Simulation summary

With phonons alone in PBEsol, at 300 K, we obtain for lithium monosilicide in P4/mmm, tetragonal a mean free path of electrons at 300 K of 13.7 nm.
Calculations on Sn₂AgLi₂ in I4₁/amd, tetragonal with DFT (PBEsol) yield a phonon-limited resistivity at 300 K along the best direction of 14.86 μΩ cm, a ratio of the highest to the lowest resistivity by direction of 1.47, a phonon-limited resistivity at 77 K by Ziman's formula of 2.86 μΩ cm, a rise of the phonon-limited resistivity with temperature at 300 K of 0.36 % per K, a Drude lifetime of the electrons at 300 K of 14.5 fs and a plasma energy in PBEsol of 4.50 eV.
With DFT (r2SCAN), we obtain for Ga₂MgSiN₄ in Pmn2₁, orthorhombic a density-of-states mass of the electrons of 0.28 mₑ, an electron mass in the lightest direction of 0.27 mₑ, an electron mass in the heaviest direction of 0.29 mₑ, an electrons' distance to the next band at their edge of 2.14 eV, a density-of-states mass of the holes of 1.24 mₑ and a hole mass in the lightest direction of 0.96 mₑ.
With PBE0, we obtain for silver metaniobate in R3̄, rhombohedral a volume of 14 Å³ per atom. Measurements on AgNbO3 (Pbcm) find a volume of 12.15 Å³/atom (292 K, diffraction).